Simulation summary

KScN2I2 (P4/mbm) was studied in PET-OMat-S (machine-learned potential), where its volume equals 31.5 Å³/atom.
Within PBE, TaMoO4 (P21/c) is found to have a volume of 11.0 Å³/atom.
O8 Ti1 Zr3 (Pmmm) was studied in PBEsol, where its volume equals 10.4 Å³/atom.
Cu3 In1 O2 (Cmme) was studied in MACE-MPA-0 (machine-learned potential), where its volume equals 15.8 Å³/atom.
Within GFN1-xTB (tight binding), Mo1 Se4 W1 (P-3m1) (uniaxially strained by +2.4% along [11-20]) is found to have a volume of 19.7 Å³/atom.
Within PBEsol, Pt1 S1 (P42/mmc) ((001)-plane biaxial strain: +2%) is found to have a volume of 18.7 Å³/atom. Experiment gives unstrained Pt1 S1 (P42/mmc) a volume of 18.36 Å³/atom (diffraction).
Ge1 Pd2 Pt2 Si1 (Cm) (uniaxially strained by +2.4% along [010]) was studied in PBEsol, where its volume equals 15.8 Å³/atom.
Pt2 S1 Se3 (P1) was studied in optB88-vdW (remark: doubtful: it relaxed to a cell whose proportions differ from the given one's by over 8%), where its volume equals 21.3 Å³/atom.